First-principles data

AlB3Sb4 (space group P-43m), +6.75% shear strain between [001] and [110]
functional: B3PW91
remark: doubtful: it includes the strain energy of another functional's geometry
energy relative to the unstrained cell: 22.39 meV/atom

BiSbTe$_{3}$, isolated sheet, +1.5% uniaxial strain in its plane, at right angles to a shortest lattice vector, other dimensions held
functional: HSE06@PBE
ionization energy: 5.32 eV

TiPbO$_{2}$Se (space group Pmm2, No. 25)
functional: PBE
remark: doubtful: it includes the strain energy of another functional's geometry
formation energy: -1.66 eV/atom

ordered Hf$_{0.25}$Zr$_{0.5}$Ti$_{0.25}$Si (space group Pm, No. 6)
functional: rVV10
density of states within about 0.2 eV of the Fermi level: 0.281 states/eV per atom

15R-ZnS, +6.75% shear strain between [11-20] and [1-100]
functional: PBE+D2
computed band gap: 2.06 eV
expt.: unstrained ZnS (phase not stated): band gap = 3.67 eV (direct)

TiN (space group Fm-3m), on the lattice of HfN
functional: SevenNet-0 (machine-learned potential)
longitudinal speed of sound in a polycrystal: 6.485 km/s
transverse speed of sound in a polycrystal: 3.775 km/s
elastic Debye temperature: 549.6 K
expt.: unstrained TiN (B1, Fm-3m): Debye temperature = 636 K (calorimetric, computed per mole of metal atoms, not per mole of all atoms, low-temperature specific heat)

Fe2Ni5 (space group R-3m), +1.5% biaxial strain in the (11-20) plane, other dimensions held
functional: MACE-MPA-0 (machine-learned potential)
energy relative to the unstrained cell: 7.054 meV/atom
mean in-plane stress, positive in tension: 6.440 GPa

ZrO$_{2}$ (space group P4$_{2}$/nmc, No. 137), +0.75% biaxial strain in the (110) plane
functional: PBE
volume: 11.7 Å³/atom
expt.: unstrained ZrO2 (P42/nmc): volume = 11.16 Å³/atom (diffraction)

rutile MnO$_{2}$
functional: LDA+U
largest spin moment on one atom: 2.485 μB
expt.: ordered moment = 2.34 μB (rutile, for Mn, neutron scattering)

Sr2TiSnO6 (space group Pmm2)
functional: optB86b-vdW
formation energy: -2.93 eV/atom

ordered Sn$_{0.25}$Si$_{0.75}$O$_{2}$ (space group Pmm2, No. 25)
functional: PBE
bulk modulus: 232 GPa

AlScLa$_{2}$O$_{6}$ (space group C2/m, No. 12), -1.5% biaxial strain in the (100) plane
functional: PBEsol
energy relative to the unstrained cell: 6.401 meV/atom
mean in-plane stress, positive in tension: -5.816 GPa

PbCs$_{2}$GeI$_{6}$ (space group Fm$\bar{3}$m, No. 225), +1% biaxial strain in the (001) plane
functional: PET-OMat-S (machine-learned potential)
volume: 48.4 Å³/atom

MnWO4 (space group Cmmm, orthorhombic)
functional: PBE
density: 7.436 g/cm³
mean distance to the nearest neighbour: 1.961 Å
lattice constant a: 6.547 Å
lattice constant b: 6.963 Å
lattice constant c: 2.966 Å
mean distance from the W site to its 6 nearest neighbours: 1.973 Å
expt.: MnWO4 (huebnerite, P2/c): density = 7 g/cm³

ordered Al$_{0.75}$In$_{0.25}$P (space group P$\bar{4}$3m, No. 215), +1% biaxial strain in the (001) plane
functional: GFN1-xTB (tight binding)
volume: 22.8 Å³/atom

ordered Ge$_{0.5}$Si$_{0.5}$O$_{2}$ (space group Cmmm, No. 65), on the lattice of SnSiO4
functional: PBEsol
hole mass (harmonic mean over directions): 1.397 m_e

TiSiO$_{4}$ (space group Cmmm, No. 65), +1% biaxial strain in the (010) plane
functional: PET-MAD-S 1.6 (machine-learned potential)
energy relative to the unstrained cell: 4.342 meV/atom
mean in-plane stress, positive in tension: 7.519 GPa

ordered PbTe$_{0.5}$S$_{0.5}$ (space group P4/mmm, No. 123)
functional: SevenNet-l3i5 (machine-learned potential)
elastic constant C44: 10.91 GPa
Poisson's ratio (Hill average): 0.289
longitudinal speed of sound in a polycrystal: 2.966 km/s
transverse speed of sound in a polycrystal: 1.617 km/s
elastic Debye temperature: 170.0 K

CrMoB$_{8}$ (space group C2/m, No. 12), at 9 GPa
functional: TPSS
density of states within about 0.2 eV of the Fermi level: 0.097 states/eV per atom

MoS$_{2}$, isolated sheet, -1.2% biaxial strain in its plane
functional: LDA
electron affinity: 4.04 eV

ordered SnSe$_{1.5}$Te$_{0.5}$ (space group P3m1, No. 156)
functional: PBE+D3(BJ)
density of states within about 0.2 eV of the Fermi level: 0.513 states/eV per atom

GeTiCSn (space group P3m1, No. 156)
functional: MACE-MPA-0 (machine-learned potential)
remark: doubtful: it relaxed to a cell whose proportions differ from the given one's by over 8%
elastic constant C44: 12.88 GPa
Poisson's ratio (Hill average): 0.415
longitudinal speed of sound in a polycrystal: 4.128 km/s
transverse speed of sound in a polycrystal: 1.575 km/s
elastic Debye temperature: 199.5 K

hcp Mg (space group P6$_{3}$/mmc, No. 194), at 4 GPa
functional: SCAN
remark: doubtful
mean Fermi velocity: 9.101 10⁵ m/s

cubic Rb$_{2}$Se
functional: r2SCAN+D4
volume: 43.1 Å³/atom
expt.: volume = 42.97 Å³/atom (diffraction)